First-principles data

crystal; symmetry; measured; functional; volume [Å3/atom]
Sc3Ni2Zn; Fd-3m; -; DFT-r2SCAN; 16.5
monoclinic Dy12 O41 Si11 Ti1; Cm, no. 8; -; DFT-r2SCAN; 13.3
trigonal Ba4 Pd3 Rh1; P3̄m1, no. 164; -; DFT-r2SCAN; 30.5
Tb4Ga13; P4/mmm; -; DFT-r2SCAN; 19.2
hexagonal N1 Sc2; P6₃/mmc, no. 194; -; DFT-r2SCAN; 16.1
rhombohedral O9 Rh2 Sr3; R3̄c, no. 167; -; DFT-r2SCAN; 12.8
monoclinic C5 Ga1 Sb1 Ti6; P2₁/m, no. 11; -; DFT-r2SCAN; 12.2
mullite-type Bi₂Fe₄O₉; -; volume = 13.43 Å³/atom (diffraction); r²SCAN+U; 13.7
orthorhombic O1 Sc1 Se2 Y1; Pnma, no. 62; -; DFT-r2SCAN; 20.2
orthorhombic Bi2 O1 Sr3; Cmcm, no. 63; -; r²SCAN+rVV10; 30.6
rhombohedral Cu6 La2 O24 Ta1 Ti7; R3̄, no. 148; -; DFT-r2SCAN; 10.5
BaLa4Dy4Ru6; P4/mmm; -; DFT-r2SCAN; 27.7
monoclinic O8 Sn7; P2₁/c, no. 14; -; DFT-r2SCAN; 17.9
hexagonal Fe1 Mo1 P1; P6̄2m, no. 189; -; DFT-r2SCAN; 12.2
BaBAsO5; P3121; BaBAsO5 (P31): volume = 13.54 Å³/atom (diffraction); DFT-r2SCAN; 13.8
ThTi2O6; P-31m; ThTi2O6 (C2/m): volume = 12.86 Å³/atom (diffraction); DFT-HSE06; 12.4
orthorhombic As5 Mg2 Sn2 Tl1; C222₁, no. 20; -; r²SCAN+rVV10; 27.7
triclinic Gd15 O24 Pb1; P1̄, no. 2; -; DFT-r2SCAN; 15.8
CaMgMo6S8; P-1; -; r²SCAN+rVV10; 18.5
trigonal Co3 Fe2 Si1; P3̄m1, no. 164; -; DFT-r2SCAN; 11.2
hexagonal Cs1 Te3 Y2; P6₃/mmc, no. 194; -; r²SCAN+rVV10; 35.1
CsNaAl2Te2S2; P-1; -; r²SCAN+rVV10; 31.6
tetragonal dysprosium oxyfluoride (DyOF); P4/nmm, no. 129; -; DFT-r2SCAN; 13.2
hexagonal Al2 C1 Hg3; P6₃/mmc, no. 194; -; DFT-r2SCAN; 16.9
monoclinic Bi1 O2 Pd1; P2₁/m, no. 11; -; DFT-r2SCAN; 16.1
rhombohedral Ca4 Cd1 O5; R3̄m, no. 166; -; r²SCAN+rVV10; 13.5
tetragonal gallium(III) telluride (Ga₂Te₃); I4̄, no. 82; -; r²SCAN+rVV10; 31.0
cubic Be4 Co1 Ir3; Im3̄m, no. 229; -; DFT-r2SCAN; 10.4
monoclinic Ge4 O17 Rb8 Zn4; P2₁, no. 4; -; DFT-r2SCAN; 16.4
orthorhombic Cu4 S1 Te1; C222₁, no. 20; -; r²SCAN+rVV10; 16.7
tetragonal Ge3 O16 Zr5; I4̄, no. 82; -; DFT-r2SCAN; 10.8
hexagonal C3 Si1 Zr4; P6₃/mmc, no. 194; -; DFT-r2SCAN; 14.7